r²SCAN+rVV10 gives AgAl(CO3)(OH)2 (space group Imma) a theoretical band gap of 3.0 eV.
r²SCAN+rVV10 gives La3Bi2Se (lanthanum bismuth selenide) (space group P-3m1) a volume of 33 Å³/atom.
r²SCAN+rVV10, against HSE06's band edges predicts that an interstitial H atom in Cd4TeS3 (space group R3m) has a defect's deepest level, from the nearer band edge of 0.05 eV, a defect's donor level, below the conduction-band bottom of 0.05 eV, a defect's acceptor level, above the valence-band top of 0.62 eV and a formation energy of interstitial H⁺ at the valence-band top of 1.35 eV.
r²SCAN gives SrCo3Rh3As4 (space group P-6m2) a shear modulus of 72 GPa and a Young's modulus of 188 GPa.
an estimate of Ce³⁺'s light (r²SCAN+U ΔSCF and a learned potential's force constants) gives Sr3YScO6 (strontium yttrium scandium oxide) (space group R-3c) an estimated Stokes shift of Ce³⁺ of 0.23 eV and an estimated width of each of Ce³⁺'s two emission bands at 300 K of 205 meV.
r²SCAN+U gives K16CoMo7O32 (potassium cobalt molybdenum oxide) (space group Pm) (remark: the magnetic order is undecided) a largest atomic moment of 0.55 μB, a magnetisation of 0.01 T and a lead of parallel spins over the best other order of 0.0 meV per magnetic atom.
r²SCAN predicts that Tl2CdSiS4 (space group I-42m) has a density of 5.67 g/cm³, an energy above competing phases of 27 meV/atom and a cohesive energy of 3.42 eV/atom.
r²SCAN gives CsNaSn2O3 (space group R32) a volume of 23 Å³/atom.
r²SCAN+rVV10 predicts that the K-In compound KIn2 (space group Imma) has a net moment of 0.0 μB/atom.
r²SCAN predicts that the (1 1 2) facet of Ac4Cu2Te3 (actinium copper telluride) (space group C2/m) has a surface energy of 0.6 J/m2.
r²SCAN predicts that the Zr-Ni-Pd compound Zr3Ni5Pd4 (space group P-3m1) has a bulk modulus of 187 GPa.
r²SCAN predicts that CuAuO2 (copper gold oxide) (space group R-3m) (remark: the magnetic order is undecided) has a largest atomic moment of 0.89 μB, a magnetisation of 0.00 T, a size of the spin polarisation at Fermi level of 0.00 % and a lead of parallel spins over the best other order of -1 meV per magnetic atom.
r²SCAN+U predicts that low-temperature monoclinic BaBiO3 (space group P21/c) has a net moment of 0.0 μB/atom.
r²SCAN gives Cu6P2Se5S3 (space group Pm) an electronic permittivity by r2SCAN of 10.47.
r²SCAN predicts that the (1 2 1) facet of La2Ni3Ge5 (lanthanum nickel germanide) (space group Ibam) (no spin) has a work function of 2.9 eV.
r²SCAN gives the Ni-Ir-Cu-Au compound Ni6Ir15Cu2Au4 (space group C2/m) a volume of 14 Å³/atom.
HSE gives TlScO2 (thallium scandium oxide) (space group R-3m) a volume of 15 Å³/atom.
the study of a defect (r²SCAN+rVV10, against HSE06's band edges) gives Ga at the Ge position in ZnGe2I6 (space group Pm) a dopant's formation energy in mid-gap of 0.58 eV.
r²SCAN gives LiAl2AsS2 (space group Cmc21) a volume of 21 Å³/atom.
r²SCAN+rVV10 predicts that NaNO3 (space group Pnma) has a density of 2.45 g/cm³, an energy above competing phases of 23 meV/atom and a cohesive energy of 3.92 eV/atom. When NaNO3 (R-3c) is measured, the density is 2.257 g/cm³ (given as specific gravity) and the cohesive energy is 1795.4 kJ/mol, or 3.7216 eV per atom (enthalpy of atomisation at 298 K).
r²SCAN predicts that Sr8MgAl3Nb4O24 (space group P4/m) has a bulk modulus of 170 GPa.
r²SCAN+rVV10 predicts that In2TeSe (space group P-6m2) has an energy of formation of -0.5 eV/atom.
HSE06, as a correction to r²SCAN+rVV10 gives the (0 0 1) facet of CsMgAs (cesium magnesium arsenide) (space group P4/nmm) an ionisation energy by HSE06 of 1.68 eV and an electron affinity by HSE06 at the most stable face of -0.06 eV.
r²SCAN gives Mn9Pt2B8 (space group Immm) an energy of formation of -0.5 eV/atom.
r²SCAN predicts that the (1 1 4) facet of Hf-Ti-Ga compound HfTiGa4 (space group I-4m2) has a work function of 4.3 eV.
GW (G₀W₀@r²SCAN) predicts that tetragonal BaWO4 has a theoretical band gap of 7.4 eV.
r²SCAN+rVV10 predicts that InAlTe2 (indium aluminum telluride) (space group C2/c) has an energy of formation of -0.4 eV/atom.
r²SCAN predicts that MoB6O12 (space group R-3) has an energy of formation of -2.4 eV/atom.
r²SCAN gives the (201) surface of CoScO3 (space group Pnma) (no spin) (remark: may be polar) a surface energy of 2.1 J/m2.
r²SCAN+rVV10 predicts that TlInSb2 (thallium indium antimonide) (space group I-42d) has a mean surface energy of the equilibrium shape of 0.48 J/m², a share of the equilibrium shape on its main form of face of 40 %, a flatness of the equilibrium shape of 1, an elongation of the equilibrium shape of 1.08, a sphericity of the equilibrium shape of 0.95 and a formation energy of a 5 nm particle of 0.101 eV per atom.
r²SCAN gives Hf31WO64 (hafnium tungsten oxide) (space group P-42m) an energy of formation of -3.7 eV/atom.
GGA-PBEsol gives Sr2MnTiO6 (strontium manganese titanium oxide) (space group P4/mmm) a density of 5.54 g/cm³.